Computed values

Ga3Al3P4As2 (Pmm2, No. 25) by SevenNet-l3i5 (machine-learned potential) -> shear modulus (Hill average) 36.90 GPa, Young's modulus (Hill average) 95.07 GPa
SnGe (P63mc, No. 186) by r2SCAN meta-GGA -> shear modulus (Hill average) 36.00 GPa, Young's modulus (Hill average) 88.75 GPa, elastic constant C11 107.9 GPa, elastic constant C12 33.33 GPa, elastic constant C13 22.62 GPa, elastic constant C33 125.5 GPa
Co2PtNi (Pmmm) by PET-OMat-S (machine-learned potential) -> shear modulus (Hill average) 94.57 GPa, Young's modulus (Hill average) 241.5 GPa, Poisson's ratio (Hill average) 0.277, longitudinal speed of sound in a polycrystal 4.924 km/s, transverse speed of sound in a polycrystal 2.736 km/s, elastic Debye temperature 393.9 K
LiBiBr4 (R-3m, No. 166) by PET-MAD-S 1.6+D3(BJ) (machine-learned potential) -> shear modulus (Hill average) 8.17 GPa, Young's modulus (Hill average) 22.55 GPa, elastic constant C11 41.07 GPa, elastic constant C12 20.00 GPa, elastic constant C13 28.51 GPa, elastic constant C33 52.86 GPa
bismuth(III) telluride (R-3m, No. 166) by revPBE+D3(BJ) -> shear modulus (Hill average) 26.86 GPa, Young's modulus (Hill average) 66.25 GPa, elastic constant C11 83.83 GPa, elastic constant C12 18.94 GPa, elastic constant C13 29.20 GPa, elastic constant C33 54.12 GPa; vs observed: shear modulus 18 GPa (polycrystal, 300 K, resonant ultrasound), Young's modulus 47 GPa (polycrystal, 300 K, resonant ultrasound), C11 68.5 GPa (280 K, ultrasound), C12 21.77 GPa (single crystal, 300 K), C13 27.04 GPa (single crystal, 300 K), C33 52 GPa (Brillouin scattering near the c axis)
Fe2Co2Pd3Ni (P2/m, No. 10) by EAM (force field) -> shear modulus (Hill average) 53.61 GPa, Young's modulus (Hill average) 145.5 GPa, Poisson's ratio (Hill average) 0.357, longitudinal speed of sound in a polycrystal 4.946 km/s, transverse speed of sound in a polycrystal 2.332 km/s, elastic Debye temperature 334.1 K
Li3Sb (Fm-3m), on the lattice of Li3Bi by vdW-DF-C09 -> shear modulus (Hill average) 23.31 GPa, Young's modulus (Hill average) 53.45 GPa, elastic constant C11 36.58 GPa, elastic constant C12 19.50 GPa, elastic constant C44 44.40 GPa
InTe (C2/m) by DFT-LDA -> shear modulus (Hill average) 14.50 GPa, Young's modulus (Hill average) 37.28 GPa, energy relative to the R3m structure 9.77 meV/atom, Poisson's ratio (Hill average) 0.286
cubic perovskite cesium lead tribromide by DFT (PBE) -> shear modulus (Hill average) 7.98 GPa, Young's modulus (Hill average) 20.95 GPa, elastic constant C11 42.96 GPa, elastic constant C12 6.49 GPa, elastic constant C44 4.24 GPa; vs observed: C44 2.45 GPa (at 420 K, by inelastic neutron scattering, on a single crystal); CsPbBr3 (Pnma): Young's modulus 15.8 GPa
tin monoselenide (Pnma, No. 62), lattice fixed to that of SnS by rVV10 -> shear modulus (Hill average) 24.62 GPa, Young's modulus (Hill average) 63.61 GPa, Poisson's ratio (Hill average) 0.292; vs observed: unstrained SnSe (Pnma): shear modulus 9.7 GPa (ultrasonic pulse echo), Poisson's ratio 0.37 (ultrasonic pulse echo); unstrained SnSe (α, Pnma): Young's modulus 39 GPa
SbAlNP (P3m1) by PET-OMat-S (machine-learned potential) -> shear modulus (Hill average) 19.64 GPa, Young's modulus (Hill average) 54.15 GPa, elastic constant C11 124.5 GPa, elastic constant C12 89.49 GPa, elastic constant C13 41.41 GPa, elastic constant C33 97.29 GPa
Sn3SiGe4 (P-43m, No. 215) by r2SCAN meta-GGA -> shear modulus (Hill average) 40.67 GPa, Young's modulus (Hill average) 99.46 GPa, elastic constant C11 99.20 GPa, elastic constant C12 40.08 GPa, elastic constant C44 50.37 GPa
Sn2PbSeTe2 (P3m1, No. 156) by PET-OMat-S (machine-learned potential) -> shear modulus (Hill average) 13.62 GPa, Young's modulus (Hill average) 35.34 GPa, elastic constant C11 58.12 GPa, elastic constant C12 19.26 GPa, elastic constant C13 22.48 GPa, elastic constant C33 29.92 GPa
Ta3PdSi4 (Pm, No. 6) by MACE-MPA-0 (machine-learned potential) (remark: doubtful: it relaxed to a cell whose proportions differ from the given one's by over 8%) -> shear modulus (Hill average) 47.62 GPa, Young's modulus (Hill average) 132.2 GPa
MnFePd3Co3 (Amm2, No. 38) by PET-OMat-S (machine-learned potential) -> shear modulus (Hill average) 63.38 GPa, Young's modulus (Hill average) 165.1 GPa
NaCl-type barium telluride by DFT-LDA -> shear modulus (Hill average) 19.96 GPa, Young's modulus (Hill average) 50.76 GPa, elastic constant C11 92.85 GPa, elastic constant C12 9.08 GPa, elastic constant C44 11.54 GPa
MoAg (R-3m, No. 166) by EAM (force field) -> shear modulus (Hill average) 38.68 GPa, Young's modulus (Hill average) 105.6 GPa, elastic constant C11 206.2 GPa, elastic constant C12 112.4 GPa, elastic constant C13 81.84 GPa, elastic constant C33 211.3 GPa
AgNiCu2Al4 (Pmmm, No. 47) by PET-OMat-S (machine-learned potential) -> shear modulus (Hill average) 33.38 GPa, Young's modulus (Hill average) 91.52 GPa, Poisson's ratio (Hill average) 0.371, longitudinal speed of sound in a polycrystal 5.184 km/s, transverse speed of sound in a polycrystal 2.348 km/s, elastic Debye temperature 328.8 K
Ga2AlAs3 (I-4m2) by GFN1-xTB (tight binding) -> shear modulus (Hill average) 28.71 GPa, Young's modulus (Hill average) 74.15 GPa, Poisson's ratio (Hill average) 0.291, Vickers hardness (empirical estimate) 4.335 GPa, longitudinal speed of sound in a polycrystal 4.573 km/s, transverse speed of sound in a polycrystal 2.481 km/s
ScInN2 (P3m1, No. 156) by PET-MAD-S 1.6 (machine-learned potential) -> shear modulus (Hill average) 121.1 GPa, Young's modulus (Hill average) 301.4 GPa, elastic constant C11 386.5 GPa, elastic constant C12 110.9 GPa, elastic constant C13 95.92 GPa, elastic constant C33 387.3 GPa
perovskite rubidium manganese trifluoride by DFT (PBEsol) -> shear modulus (Hill average) 30.55 GPa, Young's modulus (Hill average) 79.88 GPa, largest spin moment on one atom 4.094 μB, Poisson's ratio (Hill average) 0.308, longitudinal speed of sound in a polycrystal 4.997 km/s, transverse speed of sound in a polycrystal 2.634 km/s; vs observed: shear modulus 34 GPa (cubic perovskite), Poisson's ratio 0.283 (cubic perovskite, 295 K, Hill average of single-crystal elastic constants, ultrasonic pulse), longitudinal speed of sound 5.109 km/s (perovskite (cubic), 295 K, Hill average from single-crystal constants, ultrasonic pulse), transverse speed of sound 2.81 km/s (perovskite structure, polycrystal)
InAlAsSb (P3m1, No. 156) by PET-OMat-S (machine-learned potential) -> shear modulus (Hill average) 25.89 GPa, Young's modulus (Hill average) 65.95 GPa, elastic constant C11 84.75 GPa, elastic constant C12 34.60 GPa, elastic constant C13 23.66 GPa, elastic constant C33 103.7 GPa
L12 Pt3Ga (Pm-3m, No. 221) by MACE-MPA-0 (machine-learned potential) -> shear modulus (Hill average) 63.81 GPa, Young's modulus (Hill average) 174.0 GPa, elastic constant C11 267.1 GPa, elastic constant C12 184.9 GPa, elastic constant C44 85.73 GPa, Poisson's ratio (Hill average) 0.363
AgV2Sb3 (P-4m2, No. 115) by PET-OMat-S (machine-learned potential) -> shear modulus (Hill average) 38.35 GPa, Young's modulus (Hill average) 101.8 GPa, elastic constant C11 124.5 GPa, elastic constant C12 102.1 GPa, elastic constant C13 66.17 GPa, elastic constant C33 165.2 GPa